Calculated properties

With PBEsol, we obtain for orthorhombic sodium palladium sulfide Na<sub>2</sub>PdS<sub>2</sub> (space group Cmc2<sub>1</sub>, No. 36) a bulk modulus K of 42 GPa.
With r2SCAN, we obtain for monoclinic mercury zinc antimonide HgZn<sub>2</sub>Sb<sub>3</sub> (space group P2<sub>1</sub>/c, No. 14) a bulk modulus K of 45 GPa.
Calculations on rhombohedral barium yttrium oxide Ba<sub>3</sub>Y<sub>4</sub>O<sub>9</sub> (space group R3, No. 146) with DD-RSH-CAM with spin-orbit coupling yield a calculated E<sub>gap</sub> of 6.42 eV. In the lab, it shows a band gap of 5.59 eV (powder, diffuse reflectance).
Calculations on the (113) face of tetragonal ScMgAl<sub>2</sub> intermetallic (space group P4<sub>2</sub>/mmc, No. 131) with r2SCAN+rVV10 yield a surface energy per unit area of 1.54 J m-2.
Calculations on Chevrel-phase MgMo<sub>3</sub>Se<sub>4</sub> (space group P-1, No. 2) with r2SCAN yield a calculated E<sub>gap</sub> of 1.38 eV.
With HSE06, we obtain for orthorhombic radium tin sulfide Ra<sub>3</sub>SnS (space group Pnma, No. 62) a calculated E<sub>gap</sub> of 0.51 eV.
Calculations on spinel MgRh<sub>2</sub>O<sub>4</sub> with HSE06 yield a calculated direct band gap of 3.10 eV.
Calculations on orthorhombic SrSi<sub>2</sub>O<sub>5</sub> (space group Pnma, No. 62) with r2SCAN+rVV10 yield a mass density of 3.43 g/cm3, an energy relative to competing phases of 21 meV/atom and an E<sub>coh</sub> per atom of 6.40 eV per atom.
Calculations on Hf2ZrN4 (space group R-3m) with HSE06 yield a calculated E<sub>gap</sub> of 1.95 eV.
Calculations on Rb2Mo3O9(TeO3) (space group P31c) with r2SCAN yield an elastic shear modulus of 21 GPa and a tensile modulus of 55 GPa.
Calculations on tetragonal Re<sub>8</sub>CuAl<sub>5</sub> intermetallic (space group P4/nmm, No. 129) with r2SCAN yield a total magnetic moment per atom of 0.00 μ_B/atom.
With vdW-DF3-opt2, we obtain for monoclinic potassium tantalum ruthenium telluride KTa<sub>2</sub>RuTe<sub>3</sub> (space group P2<sub>1</sub>/m, No. 11) a heat of formation of -0.51 eV per atom.
Calculations on orthorhombic calcium indium gallium oxide CaInGaO<sub>4</sub> (space group Pnma, No. 62) with r2SCAN yield a volume per atom of 11.5 Å³ per atom.
With HSE06+D3, we obtain for trigonal zirconium sulfide ZrS<sub>2</sub> (space group P-3m1, No. 164) a calculated E<sub>gap</sub> of 1.38 eV. In the lab, ZrS2 (P-3m1) shows a band gap of 1.68 eV (1T octahedral layered).
Calculations on Tl2SrSb4Si4O20 (space group P-31m) with rev-vdW-DF2 yield a total magnetic moment per atom of 0.00 μ_B/atom.
Calculations on orthorhombic magnesium rhodium iridium sulfide MgRhIrS<sub>4</sub> (space group Imma, No. 74) with r2SCAN yield a volume per atom of 18.6 Å³ per atom.
Calculations on N-phase NaNbO<sub>3</sub> with r2SCAN yield a highest Γ-point phonon frequency without LO–TO splitting of 916 1/cm, a Raman efficiency of the most intense line between 120 and 400 cm⁻¹ of 1450.8 10⁻⁹ per cm and steradian, an integrated intensity of the strongest Raman peak between 120 and 400 cm⁻¹ relative to the whole spectrum of 18 % and a total Raman scattering efficiency in the 120–400 cm⁻¹ range (excluding LO modes) of 4698.0 10⁻⁹ per cm and steradian.
With r2SCAN, we obtain for Mn2Fe3Al3 (space group C2/m) a largest site-resolved magnetic moment of 2.78 μ_B, a saturation magnetic polarisation J<sub>s</sub> of 1.41 T, a Fermi-level spin polarization magnitude of 15 % and a magnetic energy difference ΔE = E<sub>other</sub> − E<sub>FM</sub> (lowest-energy other order) of 54 meV per magnetic atom.
With r2SCAN+rVV10, we obtain for a rhombohedral Ba<sub>6</sub>Y<sub>2</sub>CoTa<sub>3</sub>O<sub>18</sub>(10-11) slab (space group R-3, No. 148) (NM calculation) a surface energy per unit area of 1.35 J m-2.
Calculations on rhombohedral silver vanadium oxide AgVO<sub>3</sub> (space group R3c, No. 161) with r2SCAN+rVV10 yield a mass density of 6.25 g/cm3, an energy relative to competing phases of 76 meV/atom and an E<sub>coh</sub> per atom of 5.14 eV per atom. When AgVO3 (orthorhombic) is measured, the density is 5200 kg/m³, or 5.2 g/cm³.
Calculations on rhombohedral tin arsenide Sn<sub>5</sub>As<sub>6</sub> (space group R-3m, No. 166) with r2SCAN yield a total magnetic moment per atom of 0.00 μ_B/atom.
Calculations on TlAlF6 (space group Fm-3m) with HSE06 yield an n-type Fermi surface complexity factor N<sub>v</sub>*K* from HSE06 of 1, a m<sub>e</sub>* (HSE06, lightest direction) of 0.57 m0, an effective mass m* of electrons along the axis of largest mass from the HSE06 hybrid functional of 0.57 m0, an assured n-type complexity factor calculated with the HSE06 hybrid functional of 1 and an assured DOS mass m<sub>d</sub>* for electrons from HSE06 of 0.55 m0.
With LDA, we obtain for TiIrBe2 (space group Fm-3m) an elastic shear modulus of 75 GPa and a tensile modulus of 201 GPa.
Calculations on orthorhombic La<sub>2</sub>Rh<sub>3</sub>Al<sub>9</sub> intermetallic (space group Cmcm, No. 63) with r2SCAN yield a v<sub>F</sub> of 3.52 10⁵ m/s.
Calculations on tetragonal sodium beryllium fluoride Na<sub>3</sub>BeF<sub>5</sub> (space group I4/mcm, No. 140) with HSE06 yield a calculated direct band gap of 8.57 eV.
Calculations on rhombohedral lithium nickel oxide LiNi<sub>6</sub>O<sub>7</sub> (space group R-3, No. 148) with r2SCAN+U (remark: the magnetic order is undecided) yield a largest site-resolved magnetic moment of 1.67 μ_B, a saturation magnetic polarisation J<sub>s</sub> of 0.28 T, a Fermi-level spin polarization magnitude of 92 % and a magnetic energy difference ΔE = E<sub>other</sub> − E<sub>FM</sub> (lowest-energy other order) of -20 meV per magnetic atom.
With HSE06, we obtain for rhombohedral K<sub>7</sub>CaSc(CN<sub>2</sub>)<sub>6</sub> (space group R3m, No. 160) a calculated E<sub>gap</sub> of 4.46 eV.
With r2SCAN, we obtain for cubic chromium iron silicide CrFe<sub>3</sub>Si<sub>4</sub> (space group Im-3m, No. 229) a bulk modulus K of 251 GPa.
With r2SCAN, we obtain for hexagonal Ti<sub>2</sub>MoSi<sub>2</sub>N<sub>6</sub> (space group P6<sub>3</sub>/mmc, No. 194) (remark: the magnetic order is undecided) a total magnetic moment per atom of 0.12 μ_B/atom.
With r2SCAN, we obtain for gadolinium aluminum garnet (Gd<sub>3</sub>Al<sub>5</sub>O<sub>12</sub>) (remark: without LO-TO splitting) a maximum zone-center phonon frequency (no LO-TO splitting) of 850 1/cm.
Calculations on triclinic Pb<sub>2</sub>GeTa<sub>4</sub>O<sub>13</sub> (space group P1, No. 1) with r2SCAN yield a total magnetic moment per atom of 0.00 μ_B/atom.
With r2SCAN, we obtain for rhombohedral ordered Mg<sub>0.2</sub>Cd<sub>0.05</sub>Zn<sub>0.75</sub>Cu (space group R-3m, No. 166) a volume per atom of 13.0 Å³ per atom.